Calculated properties

According to r2SCAN+D4, MnP-type cobalt monophosphide has an isotropic shear modulus of 122 GPa, an isotropic Young's modulus of 305 GPa, an isotropic Poisson's ratio of 0.253, an elastic constant C11 of 393 GPa, an elastic constant C12 of 131 GPa and an elastic constant C13 of 118 GPa.

Experiment gives Lu2O3 (Ia-3) a shear modulus of 69.31 GPa (Mn2O3 type, polycrystal, 293 K, 96% dense, resonance), a Young's modulus of 178 GPa (ceramic) and a Poisson's ratio of 0.3 (ceramic). At the HSE06+D3 level, C-type lutetium oxide shows an isotropic shear modulus of 75.8 GPa, an isotropic Young's modulus of 198 GPa, an isotropic Poisson's ratio of 0.303, an elastic constant C11 of 252 GPa, an elastic constant C12 of 125 GPa and an elastic constant C13 of 125 GPa.

Experiment gives Cr (Im-3m) a shear modulus of 115.4 GPa, a Young's modulus of 280 GPa, a Poisson's ratio of 0.21 (polycrystal, 295 K), a C11 of 350 GPa (bcc) and a C12 of 68 GPa (cubic, single crystal, 298 K, adiabatic). At the rev-vdW-DF2 level, Cr (space group Im-3m) shows an isotropic shear modulus of 130 GPa, an isotropic Young's modulus of 325 GPa, an isotropic Poisson's ratio of 0.250, an elastic constant C11 of 477 GPa, an elastic constant C12 of 87.2 GPa and an elastic constant C13 of 87.2 GPa.

When Cu6Sn5 (C2/c) is measured, the shear modulus is 35.9 GPa (ultrasonic pulse-echo), the Young's modulus is 112.3 GPa (η, monoclinic) and the Poisson's ratio is 0.31 (ultrasonic pulse-echo). According to vdW-DF3-opt2, Cu₆Sn₅ (space group No. 15) has an isotropic shear modulus of 36.3 GPa, an isotropic Young's modulus of 95.4 GPa, an isotropic Poisson's ratio of 0.313, an elastic constant C11 of 142 GPa, an elastic constant C12 of 60.2 GPa and an elastic constant C13 of 56.6 GPa.

According to rVV10, TbPO₄ (terbium phosphate) (space group No. 141) has an isotropic shear modulus of 60.8 GPa, an isotropic Young's modulus of 160 GPa, an isotropic Poisson's ratio of 0.317, an elastic constant C11 of 276 GPa, an elastic constant C12 of 28.9 GPa and an elastic constant C13 of 95.8 GPa.

According to r2SCAN+D3, CoBr₂ (cobalt(II) bromide) (space group No. 164) (remark: D3 may have made this false) has an isotropic shear modulus of 13.0 GPa, an isotropic Young's modulus of 33.3 GPa, an isotropic Poisson's ratio of 0.279, an elastic constant C11 of 73.1 GPa, an elastic constant C12 of 27.3 GPa and an elastic constant C13 of 8.8 GPa.

Experiment gives Sn (Fd-3m) a C11 of 69.1 GPa (α (diamond cubic)) and a C12 of 29.3 GPa (gray tin, 300 K). Experiment gives Sn (tetragonal, I41/amd) a shear modulus of 18.4 GPa and a Poisson's ratio of 0.33 (298 K). Experiment gives Sn (β (tetragonal), I41/amd) a Young's modulus of 44 GPa. At the vdW-DF2 level, diamond cubic tin shows an isotropic shear modulus of 15.3 GPa, an isotropic Young's modulus of 38.6 GPa, an isotropic Poisson's ratio of 0.259, an elastic constant C11 of 41.2 GPa, an elastic constant C12 of 19.5 GPa and an elastic constant C13 of 19.5 GPa.

At the vdW-DF2 level, InVO4 (space group Cmcm) shows an isotropic shear modulus of 39.0 GPa, an isotropic Young's modulus of 99.4 GPa, an isotropic Poisson's ratio of 0.275, an elastic constant C11 of 181 GPa, an elastic constant C12 of 58.2 GPa and an elastic constant C13 of 60.8 GPa.

Experiment gives MgAl2O4 (Fd-3m) a shear modulus of 108.2 GPa (300 K, isotropic average from single-crystal moduli), a Young's modulus of 240 GPa (spinel, ceramic, sintered, about 5% porosity), a Poisson's ratio of 0.26 (spinel, polycrystal, 293 K), a C11 of 279 GPa (spinel, single crystal, 298 K) and a C12 of 153 GPa (cubic, single crystal). According to PBE+D3, MgAl2O4 spinel (space group Fd-3m) has an isotropic shear modulus of 98.4 GPa, an isotropic Young's modulus of 252 GPa, an isotropic Poisson's ratio of 0.278, an elastic constant C11 of 263 GPa, an elastic constant C12 of 152 GPa and an elastic constant C13 of 152 GPa.

In experiments on GaP (F-43m), the shear modulus is 56.5 GPa, the Young's modulus is 142 GPa, the Poisson's ratio is 0.31 (single crystal), the C11 is 140.5 GPa (quoted from Yogurtcu et al. 1981) and the C12 is 62.53 GPa (zincblende, single crystal, 300 K, n-type, 1-8e16 cm-3). According to r2SCANh, zinc-blende GaP (space group F-43m) has an isotropic shear modulus of 59.4 GPa, an isotropic Young's modulus of 146 GPa, an isotropic Poisson's ratio of 0.229, an elastic constant C11 of 146 GPa, an elastic constant C12 of 61.9 GPa and an elastic constant C13 of 61.9 GPa.

According to vdW-DF-cx, rock-salt strontium telluride has an isotropic shear modulus of 22.2 GPa, an isotropic Young's modulus of 55.2 GPa, an isotropic Poisson's ratio of 0.241, an elastic constant C11 of 88.5 GPa, an elastic constant C12 of 9.1 GPa and an elastic constant C13 of 9.1 GPa.

In the lab, V (Im-3m) shows a shear modulus of 48 GPa (bcc), a Young's modulus of 127.6 GPa (isotropic mean value), a Poisson's ratio of 0.363 (bcc), a C11 of 229 GPa (bcc) and a C12 of 120.17 GPa (single crystal, 300 K, adiabatic). At the r2SCAN+D4 level, V (space group Im-3m) shows an isotropic shear modulus of 29.6 GPa, an isotropic Young's modulus of 84.5 GPa, an isotropic Poisson's ratio of 0.428, an elastic constant C11 of 284 GPa, an elastic constant C12 of 153 GPa and an elastic constant C13 of 153 GPa.

In the lab, NbIr (P4/mmm) shows a Young's modulus of 268 GPa (L1_0). At the revTPSS level, CuAu-type NbIr shows an isotropic shear modulus of 120 GPa, an isotropic Young's modulus of 314 GPa, an isotropic Poisson's ratio of 0.315, an elastic constant C11 of 480 GPa, an elastic constant C12 of 142 GPa and an elastic constant C13 of 210 GPa.

In the lab, Ta2AlC (P63/mmc) shows a shear modulus of 121 GPa (211 MAX phase), a Young's modulus of 292 GPa (polycrystal, experiment) and a Poisson's ratio of 0.2 (211 MAX phase). At the rev-vdW-DF2 level, Ta2AlC MAX phase (space group P63/mmc) shows an isotropic shear modulus of 125 GPa, an isotropic Young's modulus of 310 GPa, an isotropic Poisson's ratio of 0.241, an elastic constant C11 of 345 GPa, an elastic constant C12 of 119 GPa and an elastic constant C13 of 133 GPa.

According to r2SCAN+D3, cubic strontium germanate has an isotropic shear modulus of 140 GPa, an isotropic Young's modulus of 341 GPa, an isotropic Poisson's ratio of 0.213, an elastic constant C11 of 343 GPa, an elastic constant C12 of 126 GPa and an elastic constant C13 of 126 GPa.

As measured, ZrC (Fm-3m) has a shear modulus of 172 GPa (single crystal, 298 K), a Young's modulus of 400 GPa (ceramic, typical value), a Poisson's ratio of 0.196 (cubic, polycrystal, 293 K), a C11 of 472 GPa (single crystal, 298 K, carbon-deficient, ZrC0.89 to ZrC0.94) and a C12 of 98.7 GPa (cubic, single crystal, 298 K). According to vdW-DF-cx, rock-salt ZrC (space group Fm-3m) has an isotropic shear modulus of 170 GPa, an isotropic Young's modulus of 410 GPa, an isotropic Poisson's ratio of 0.208, an elastic constant C11 of 498 GPa, an elastic constant C12 of 102 GPa and an elastic constant C13 of 102 GPa.

According to revPBE, filled skutterudite CeFe4P12 (space group Im-3) has an isotropic shear modulus of 129 GPa, an isotropic Young's modulus of 303 GPa, an isotropic Poisson's ratio of 0.172, an elastic constant C11 of 337 GPa, an elastic constant C12 of 62.0 GPa and an elastic constant C13 of 62.0 GPa.

When Cu3Au (Pm-3m) is measured, the C11 is 190.7 GPa (fcc, single crystal, ordered) and the C12 is 135 GPa (L1_2, single crystal, 298 K). When Cu3Au (fcc, Fm-3m) is measured, the Young's modulus is 114.74 GPa (polycrystal). At the PBE+D3 level, L12 Cu₃Au (space group No. 221) shows an isotropic shear modulus of 57.5 GPa, an isotropic Young's modulus of 155 GPa, an isotropic Poisson's ratio of 0.345, an elastic constant C11 of 211 GPa, an elastic constant C12 of 144 GPa and an elastic constant C13 of 144 GPa.

Experiment gives Ba (Im-3m) a shear modulus of 4.86 GPa (bcc, 298 K, annealed), a Young's modulus of 12.4 GPa (bcc), a Poisson's ratio of 0.276 (bcc (A2)), a C11 of 12.6 GPa (single crystal) and a C12 of 8 GPa (single crystal). According to vdW-DF3-opt2, bcc barium has an isotropic shear modulus of 6.13 GPa, an isotropic Young's modulus of 15.2 GPa, an isotropic Poisson's ratio of 0.237, an elastic constant C11 of 12.9 GPa, an elastic constant C12 of 8.0 GPa and an elastic constant C13 of 8.0 GPa.

Experiment gives MgAg (Pm-3m) a C11 of 84 GPa (B2, single crystal, 298 K) and a C12 of 56 GPa (B2, single crystal, 298 K). According to revTPSS, B2 MgAg has an isotropic shear modulus of 32.0 GPa, an isotropic Young's modulus of 83.7 GPa, an isotropic Poisson's ratio of 0.309, an elastic constant C11 of 90.7 GPa, an elastic constant C12 of 64.2 GPa and an elastic constant C13 of 64.2 GPa.

In experiments on LiCl (Fm-3m), the shear modulus is 19.23 GPa (rock salt, 295 K, Hill average of measured single-crystal constants, ultrasonic pulse), the Young's modulus is 47.97 GPa (NaCl structure, polycrystal, 298 K, Voigt-Reuss-Hill average of single-crystal constants, from single-crystal elastic constants), the Poisson's ratio is 0.248 (rock salt, 295 K, Hill average of measured single-crystal constants, ultrasonic pulse), the C11 is 48.3 GPa (300 K) and the C12 is 22.23 GPa (NaCl type, single crystal, 299 K). At the optB88-vdW level, rock-salt LiCl (space group Fm-3m) shows an isotropic shear modulus of 23.6 GPa, an isotropic Young's modulus of 57.9 GPa, an isotropic Poisson's ratio of 0.226, an elastic constant C11 of 61.5 GPa, an elastic constant C12 of 22.1 GPa and an elastic constant C13 of 22.1 GPa.

At the SCAN level, cubic hafnium(IV) nitride (space group No. 220) shows an isotropic shear modulus of 131 GPa, an isotropic Young's modulus of 331 GPa, an isotropic Poisson's ratio of 0.267, an elastic constant C11 of 436 GPa, an elastic constant C12 of 137 GPa and an elastic constant C13 of 137 GPa.

Measurements on Be2B (Fm-3m) find a shear modulus of 123 GPa (ceramic, ultrasonic velocity). According to HSE06+D3, antifluorite Be2B (space group Fm-3m) has an isotropic shear modulus of 114 GPa, an isotropic Young's modulus of 277 GPa, an isotropic Poisson's ratio of 0.211, an elastic constant C11 of 270 GPa, an elastic constant C12 of 104 GPa and an elastic constant C13 of 104 GPa.

Experiment gives CoAl (Pm-3m) a Young's modulus of 300 GPa. At the r2SCAN level, beta-cobalt aluminide shows an isotropic shear modulus of 137 GPa, an isotropic Young's modulus of 327 GPa, an isotropic Poisson's ratio of 0.192, an elastic constant C11 of 323 GPa, an elastic constant C12 of 104 GPa and an elastic constant C13 of 104 GPa.